## tetragonal yttrium niobate, at p = 4 GPa
r2SCAN results
unit cell dimension a: 5.160 Å
length of lattice vector c: 10.85 Å
ρ: 5.654 g/cm3
average nearest-neighbor distance: 1.946 Å
smallest first-neighbour distance of niobium: 1.871 Å
maximum first-shell Nb–neighbour separation r<sub>max</sub>: 1.871 Å
measured: YNbO4 (fergusonite, tetragonal, I41/a) at ambient pressure: density 5.7 g/cm³ (natural mineral); YNbO4 (scheelite, I41/a) at ambient pressure: a = 5.16, c = 10.91 Å

## C<sub>2</sub>H<sub>4</sub>FNS [P-1]
HSE06+D3 results
unit cell dimension a: 5.098 Å
cell parameter along the b axis: 5.852 Å
ρ: 1.483 g/cm3
average nearest-neighbor distance: 1.187 Å
maximum first-shell H–neighbour separation r<sub>max</sub>: 1.093 Å

## NbOBrI2 [C2/m], -1% biaxial strain in the (010) plane
r2SCAN+D3(BJ) results
unit cell dimension a: 13.99 Å
cell parameter along the b axis: 3.851 Å
length of lattice vector c: 12.09 Å
ρ: 5.098 g/cm3
average nearest-neighbor distance: 2.373 Å
smallest first-neighbour distance of niobium: 1.930 Å

## Bi2Si2O7 [C2/m], +1% biaxial strain in the (001) plane
HSE06 results
unit cell dimension a: 7.139 Å
cell parameter along the b axis: 9.441 Å
length of lattice vector c: 4.661 Å
ρ: 6.301 g/cm3
average nearest-neighbor distance: 1.750 Å
smallest first-neighbour distance of silicon: 1.625 Å

## Sn₄Ge₄SeSTe₆ [P1̄], under biaxial strain of -1.2% in the (001) plane
r2SCAN results
unit cell dimension a: 7.352 Å
cell parameter along the b axis: 8.442 Å
length of lattice vector c: 8.655 Å
ρ: 6.170 g/cm3
average nearest-neighbor distance: 2.872 Å
smallest first-neighbour distance of sulfur: 2.821 Å

## Pb2Cd3SeTe4 [I4mm]
r2SCAN results
unit cell dimension a: 4.430 Å
length of lattice vector c: 30.56 Å
ρ: 7.426 g/cm3
average nearest-neighbor distance: 2.959 Å
smallest first-neighbour distance of tellurium: 2.864 Å
maximum first-shell Te–neighbour separation r<sub>max</sub>: 3.252 Å

## Ta<sub>3</sub>WB<sub>3</sub> [R3m], under uniaxial strain of +0.75% in the [0001] direction
r2SCAN results
unit cell dimension a: 3.209 Å
length of lattice vector c: 30.46 Å
ρ: 13.93 g/cm3
average nearest-neighbor distance: 2.233 Å
smallest first-neighbour distance of tantalum: 2.230 Å
maximum first-shell Ta–neighbour separation r<sub>max</sub>: 2.292 Å

## MoAlO2 [R-3m], at 4 GPa
r2SCAN results
unit cell dimension a: 2.767 Å
length of lattice vector c: 19.54 Å
ρ: 5.956 g/cm3
average nearest-neighbor distance: 1.937 Å
smallest first-neighbour distance of aluminum: 1.879 Å
maximum first-shell Al–neighbour separation r<sub>max</sub>: 1.879 Å

## Ti3Ru2Cu [P4/mmm], +1.6% uniaxial strain along [001]
r2SCAN results
unit cell dimension a: 3.054 Å
length of lattice vector c: 9.345 Å
ρ: 7.800 g/cm3
average nearest-neighbor distance: 2.654 Å
smallest first-neighbour distance of titanium: 2.646 Å
maximum first-shell Ti–neighbour separation r<sub>max</sub>: 2.674 Å

## ScWMo<sub>4</sub> [C2/m]
r2SCAN results
unit cell dimension a: 10.19 Å
cell parameter along the b axis: 3.176 Å
length of lattice vector c: 6.384 Å
ρ: 10.38 g/cm3
average nearest-neighbor distance: 2.715 Å
lattice parameter β (conventional cell): 108.4 degrees

## Zr<sub>3</sub>S<sub>4</sub>Te<sub>2</sub> [P3m1], at p = 4.5 GPa
r2SCAN+D3(BJ) results
unit cell dimension a: 3.682 Å
length of lattice vector c: 17.54 Å
ρ: 5.299 g/cm3
average nearest-neighbor distance: 2.608 Å
smallest first-neighbour distance of sulfur: 2.512 Å
maximum first-shell S–neighbour separation r<sub>max</sub>: 2.561 Å

## Hf<sub>4</sub>TiS<sub>5</sub>Se<sub>5</sub> [P3m1]
r2SCAN+D3(BJ) results
unit cell dimension a: 3.654 Å
length of lattice vector c: 30.04 Å
ρ: 6.296 g/cm3
average nearest-neighbor distance: 2.568 Å
smallest first-neighbour distance of selenium: 2.601 Å
maximum first-shell Se–neighbour separation r<sub>max</sub>: 2.659 Å

## In3AlO6 [R3], at 9 GPa
r2SCAN results
unit cell dimension a: 5.275 Å
length of lattice vector c: 13.77 Å
ρ: 7.016 g/cm3
average nearest-neighbor distance: 1.963 Å
In-site bond length averaged over the 6 nearest neighbours: 2.168 Å

## NaLiRaSnSe4 [I-4], -0.8% biaxial strain in the (001) plane
HSE06 results
unit cell dimension a: 7.314 Å
length of lattice vector c: 8.723 Å
ρ: 4.915 g/cm3
average nearest-neighbor distance: 2.692 Å
smallest first-neighbour distance of radium: 3.441 Å
maximum first-shell Ra–neighbour separation r<sub>max</sub>: 3.566 Å

## W<sub>2</sub>MoS<sub>4</sub>Te<sub>2</sub> [Cm], under uniaxial strain of +1% in the [010] direction
r2SCAN+D3(BJ) results
unit cell dimension a: 16.97 Å
cell parameter along the b axis: 3.321 Å
length of lattice vector c: 6.806 Å
ρ: 7.624 g/cm3
average nearest-neighbor distance: 2.471 Å
smallest first-neighbour distance of tellurium: 2.697 Å

## Zr<sub>2</sub>MnS<sub>4</sub> [Fd-3m], spin polarization neglected
PBEsol results
unit cell dimension a: 10.17 Å
ρ: 4.617 g/cm3
average nearest-neighbor distance: 2.270 Å

## GaInAl₂N₄ [C2/m, no. 12], under uniaxial strain of -0.75% in the [001] direction
HSE06 results
unit cell dimension a: 10.00 Å
cell parameter along the b axis: 3.000 Å
length of lattice vector c: 5.183 Å
ρ: 6.388 g/cm3
average nearest-neighbor distance: 2.047 Å
smallest first-neighbour distance of aluminum: 1.997 Å

## orpiment (arsenic(III) sulfide) [P2<sub>1</sub>/c], under uniaxial strain of -3.6% in the [001] direction
r2SCAN+D3(BJ) results
unit cell dimension a: 4.386 Å
cell parameter along the b axis: 9.722 Å
length of lattice vector c: 11.74 Å
ρ: 3.465 g/cm3
average nearest-neighbor distance: 2.258 Å
smallest first-neighbour distance of sulfur: 2.251 Å
measured: As2S3 (monoclinic layered orpiment, P21/c): a = 4.22, b = 9.57, c = 11.46 Å (powder XRD, on the paper's own axes); unstrained As2S3 (auripigment (orpiment), P21/c): density 3.49 g/cm³

## Nb<sub>6</sub>V [R-3], +0.75% (0001) biaxial strain
r2SCAN results
unit cell dimension a: 12.29 Å
length of lattice vector c: 2.799 Å
ρ: 8.281 g/cm3
average nearest-neighbor distance: 2.795 Å
smallest first-neighbour distance of niobium: 2.795 Å
maximum first-shell Nb–neighbour separation r<sub>max</sub>: 3.329 Å

## TaW<sub>2</sub>SnS<sub>8</sub> [P3m1]
r2SCAN+D3(BJ) results
unit cell dimension a: 3.306 Å
length of lattice vector c: 24.54 Å
ρ: 6.607 g/cm3
average nearest-neighbor distance: 2.463 Å
smallest first-neighbour distance of tin: 2.513 Å
maximum first-shell Sn–neighbour separation r<sub>max</sub>: 2.518 Å

## Ba2CuO2F2 [I4/mmm], at 2 GPa
r2SCAN results
unit cell dimension a: 3.890 Å
length of lattice vector c: 14.47 Å
ρ: 6.193 g/cm3
average nearest-neighbor distance: 2.367 Å
smallest first-neighbour distance of copper: 1.945 Å
maximum first-shell Cu–neighbour separation r<sub>max</sub>: 1.945 Å

## SrCaTe<sub>4</sub> [P4/nbm]
HSE06 results
unit cell dimension a: 6.942 Å
length of lattice vector c: 8.239 Å
ρ: 5.337 g/cm3
average nearest-neighbor distance: 2.974 Å
smallest first-neighbour distance of calcium: 3.321 Å
maximum first-shell Ca–neighbour separation r<sub>max</sub>: 3.321 Å

## C<sub>4</sub>H<sub>21</sub>NO<sub>6</sub> [P2<sub>1</sub>/m], at p = 2 GPa
r2SCAN+D3(BJ) results
remark: doubtful: two programs disagree under rVV10
unit cell dimension a: 7.038 Å
cell parameter along the b axis: 7.718 Å
ΔV/V: -9.848 %
measured: C4H21NO6 (P21/m): a = 7.735, b = 8.094, c = 8.698 Å (single crystal, 100 K, single-crystal X-ray diffraction, on the paper's own axes)

## VNbWRu3 [P4mm], -0.8% biaxial strain in the (001) plane
r2SCAN results
unit cell dimension a: 2.894 Å
length of lattice vector c: 10.47 Å
ρ: 11.94 g/cm3
average nearest-neighbor distance: 2.619 Å
smallest first-neighbour distance of ruthenium: 2.498 Å
maximum first-shell Ru–neighbour separation r<sub>max</sub>: 2.962 Å